First-principles data

Sc2C (space group P-3m1), -2.25% biaxial strain in the (0001) plane, other dimensions held | HSEsol | calculated band gap E_g 0.00 eV
YInHf2O7 (space group Imma, no. 74) | DFT-PBEsol | ΔH_f -3.02 eV atom⁻¹
C4H12Br4FeAs (space group F-43m, no. 216), +4.5% shear strain between [001] and [110] | rVV10 | net magnetic moment μ 0.23 μB/atom
COTe (space group R3m, no. 160) | r²SCAN+rVV10 | mean atomic volume 26.3 Å³ per atom
ordered Ba0.5Sr0.5Mg2.5Cd2.5 (space group Pmmm, no. 47) | PET-OMat-S (machine-learned potential) | G_VRH 13.09 GPa | polycrystalline Young's modulus (Hill) 34.44 GPa | Poisson's ratio (Voigt–Reuss–Hill average) 0.316 | longitudinal wave velocity of the polycrystalline aggregate 3.237 km s⁻¹ | isotropic aggregate V_S 1.680 km s⁻¹ | Debye temperature from elastic wave velocities 186.3 K
Ag3C (space group P6322) | PET-OMat-S (machine-learned potential) | elastic modulus C44 24.78 GPa | Poisson's ratio (Voigt–Reuss–Hill average) 0.388 | longitudinal wave velocity of the polycrystalline aggregate 3.638 km s⁻¹ | isotropic aggregate V_S 1.554 km s⁻¹ | Debye temperature from elastic wave velocities 208.8 K
Ga2In2B2AsSb5 (space group Pmm2, no. 25), at 4.5 GPa | DFT-PBEsol | mean atomic volume 23.8 Å³ per atom
ordered Ga0.5Al2.5P2N (space group Cm, no. 8) | DFT (r2SCAN) | calculated band gap E_g 0.60 eV
EuReNO2 (space group I4/mcm, no. 140) | PBE+U | mean atomic volume 12.6 Å³ per atom
Hf2MnIr2NiAl2 (space group P-4m2) | DFT (r2SCAN) | ΔH_f -0.77 eV atom⁻¹
YSc2GaN4 (space group P1, no. 1), P1 order with 54% unlike pairs | TM | electron effective mass 0.32 m_e
La2SbSe (space group Fd-3m, no. 227) | PET-OMat-S (machine-learned potential) | G_VRH 29.46 GPa | polycrystalline Young's modulus (Hill) 75.83 GPa | maximum zone-centre vibrational frequency of the computational cell 151.9 cm-1 | E − E(R-3m ordering) -0.194 meV/atom | Poisson's ratio (Voigt–Reuss–Hill average) 0.287 | longitudinal wave velocity of the polycrystalline aggregate 3.966 km s⁻¹
MgZn5SiO8 (space group Immm, no. 71), on the lattice of Zn5CdSiO8 | WC | calculated band gap E_g 1.28 eV
PdPtNi4B2 (space group Amm2, no. 38), +1.6% biaxial strain in the (001) plane | r²SCAN+rVV10 | mean atomic volume 10.4 Å³ per atom
Ge3Sb2Se3Te3 (space group R3m, no. 160) | SCAN | DOS within ~0.4 eV of E_F 0.212 states/eV per atom
Rn (space group P63/mmc, no. 194) | DFT (LDA) | hole effective mass m_h* harmonically averaged over directions 0.833 m_e
alpha-W, -1% uniaxial strain along [110] | HSEsol | DOS within ~0.2 eV of E_F 0.291 states/eV per atom | mean Fermi velocity ⟨v_F⟩ 10.16 10⁵ m/s
CdPbMg2O4 (space group Pmm2, no. 25) | TASK | calculated band gap E_g 2.51 eV
UPTe (space group P4/nmm) | N12 | mean atomic volume 22.2 Å³ per atom [experimental value: UPTe (I4/mmm): volume = 23.85 Å³/atom (diffraction)]
FeB-type TiSi, +3.6% shear strain between [001] and [100] | N12 | DOS within ~0.2 eV of E_F 0.331 states/eV per atom | strain-induced change in total energy 6.310 meV/atom | shear stress τ 3.890 GPa
Ag3Cl5 (space group C2/m, no. 12), +3% uniaxial strain along [010], other dimensions held | hybrid DFT (HSE06) | DOS within ~0.2 eV of E_F 0.176 states/eV per atom
Ca2LuWO6 (space group C2/m, no. 12) | DFT (r2SCAN) | ΔH_f -3.09 eV atom⁻¹
GdPd2P2 (space group I4/mmm, no. 139) | DFT-PBEsol | ρ 8.862 g/cm³ | mean distance to the closest neighbouring atom 2.471 angstrom | lattice parameter a 4.058 angstrom | unit cell dimension c 9.834 angstrom | ⟨d⟩ from the Pd site to its 4 NNs 2.442 angstrom [experimental value: a = 4.08, c = 9.86 Å (ThCr2Si2-type tetragonal, 300 K, powder XRD)]
SbAs3Se6 (space group P21/m) | MN15 | calculated band gap E_g 2.32 eV